phenanthrene (C14H10): theory against experiment

Highest zone-center phonon (calculated without LO-TO splitting): calculated: PET-OMat-S+D3(BJ) (machine-learned potential) 3143 cm⁻¹; rVV10 3129 cm⁻¹; HSE06+D3(BJ) 3241 cm⁻¹; r2SCAN+D3(BJ) 3213 cm⁻¹ | measured: 3088 cm⁻¹ (295 K, Raman scattering)
Formation energy: calculated: r2SCAN+rVV10 0.004 eV/atom | measured: 110.1 kJ/mol, or 0.04755 eV/atom (formation enthalpy, 298.15 K, combustion calorimetry)
Volume: calculated: rVV10 9.447 Å³/atom; PET-OMat-S+D3(BJ) (machine-learned potential) 9.541 Å³/atom; r2SCAN+rVV10 9.38 Å³/atom; optB88-vdW 9.127 Å³/atom; HSE06+D3 9.716 Å³/atom; HSE06+D3(BJ) 9.55 Å³/atom; r2SCAN+D3(BJ) 9.414 Å³/atom | measured: 10.09 Å³/atom (diffraction)